Simulation summary

compound  symmetry  system  functional  remark  result  experiment
NbW2MoSi8 (niobium tungsten molybdenum silicide)  P2/m  +1% equibiaxial strain in (010), other strain components zero  DFT-PBE  -  DOS within ~0.4 eV of EF 0.213 states/eV per atom  -
ordered CdSe0.875Te0.125  C2/m  -  DFT-PBEsol  -  DOS within ~0.4 eV of EF 0.319 states/eV per atom  -
ordered Hf0.25Zr0.75N  P-3m1  -  DFT-PBEsol  -  DOS within ~0.4 eV of EF 0.259 states/eV per atom  -
Co4GeSi3  P21  +1.2% uniaxial strain along [010]  DFT (r2SCAN)  -  DOS within ~0.4 eV of EF 0.506 states/eV per atom; strain energy per atom 1.121 meV atom⁻¹; applied uniaxial stress (σ > 0 for tension) 2.758 GPa  -
pyrite-type PdSe2  -  +4.5% equibiaxial strain in (001)  PBE+rVV10L  -  DOS within ~0.4 eV of EF 0.552 states/eV per atom  -
W2CrReO12 (tungsten chromium rhenium oxide)  Imm2  -  DFT-PBEsol  doubtful  DOS within ~0.4 eV of EF 0.184 states/eV per atom; spin polarization near EF 29.20 %  -
MoPt2Si3 (molybdenum platinum silicide)  Pmc21  -  r2SCAN+rVV10  -  DOS within ~0.4 eV of EF 0.197 states/eV per atom  -
CuMnSb (copper manganese antimonide)  I-4m2  -  DFT-PBEsol  -  DOS within ~0.4 eV of EF 0.383 states/eV per atom; max. atomic spin moment ms 3.800 μB  CuMnSb (F-43m): ordered moment 3.4 μB (for Mn, 10 K, time-of-flight neutron powder diffraction refinement)
ordered Zr0.25Ti0.75Si  Cmc21  -3% equibiaxial strain in (100)  DFT (r2SCAN)  -  DOS within ~0.4 eV of EF 0.331 states/eV per atom; strain energy per atom 26.95 meV atom⁻¹; avg. in-plane stress (+ = tension) -9.859 GPa  -
WTiV2O8  Pm  -  DFT-PBE  -  DOS within ~0.4 eV of EF 0.388 states/eV per atom; spin polarization near EF 69.28 %; max. atomic spin moment ms 1.546 μB  -
Ta2Co21B6 (tantalum cobalt boride)  Fm-3m  -  DFT (LDA)  -  DOS within ~0.4 eV of EF 1.130 states/eV per atom; spin polarization near EF -31.75 %; max. atomic spin moment ms 1.469 μB  -
Mo3 S4 Se4 Ta1  P3m1  -  DFT-PBE  -  DOS within ~0.4 eV of EF 0.196 states/eV per atom  -